CaGaAlSe2S2 in P21 | DFT (LDA) | V/N: 23 Å³/atom
triclinic In2AlGaSe6 in P1, under 8 GPa pressure | DFT-HSE06 | calculated bandgap: 2.0 eV
rhombohedral Sr2AuP in R3m | DFT-r2SCAN (remark: doubtful) | hole effective mass (harmonic mean over directions): 1.640 m_0
trigonal Be3HgS3Se in P3m1 | r²SCAN+SOC | E_f: -0.8 eV per atom
rhombohedral WAg5 in R32 | DFT-HSE06 | elastic constant C33: 187.9 GPa | elastic constant C44: 18.46 GPa | Poisson's ratio νH in the Hill approximation: 0.373 | longitudinal sound speed in the polycrystalline material: 3.833 km/s | transverse acoustic velocity vT in polycrystalline form: 1.724 km/s | Debye temperature from elastic wave velocities: 225.0 K
rhombohedral KNbO3, uniaxially strained by +0.5% along [1-100] | DFT-PBEsol (remark: doubtful: the cells may differ in a second way, such as a distortion that only some of them made, so their differences needn't come from the stated change; without LO-TO splitting) | highest phonon wavenumber at q = 0 (without LO–TO splitting): 570 1/cm [measured: unstrained KNbO3 (R3m): highest zone-centre phonon = 600 cm⁻¹ (A1(TO) frequency)]
rhombohedral Sc2InN in R-3m | SevenNet-0 (machine-learned potential) | V/N: 17 Å³/atom
wolframite-type MgMoO4 | DFT-HSE06 (remark: doubtful) | hole effective mass (harmonic mean over directions): 1.469 m_0
rhombohedral SnSe2 in R-3m | DFT (LDA) (remark: doubtful: it relaxed to a cell whose proportions differ from the given one's by over 8%) | density of electronic states g(E) within roughly 0.2 eV on either side of the Fermi level: 0.274 states/eV per atom | ⟨vF⟩: 3.484 10⁵ m/s
orthorhombic In4GaBP6 in C222, cell parameters taken from In4GaBAs6 | DFT-HSE06 | calculated lowest direct band-gap energy E_dir: 0.804 eV
monoclinic CsNaIn2O2 in Cm | MACE-MPA-0 (machine-learned potential) | V/N: 27 Å³/atom
WMo8 in I4/mmm, +2.4% biaxial strain in the (100) plane | PET-MAD-S 1.6 (machine-learned potential) | minimum optical phonon frequency ω_min at the Γ point (imaginary modes negative): 95.98 1/cm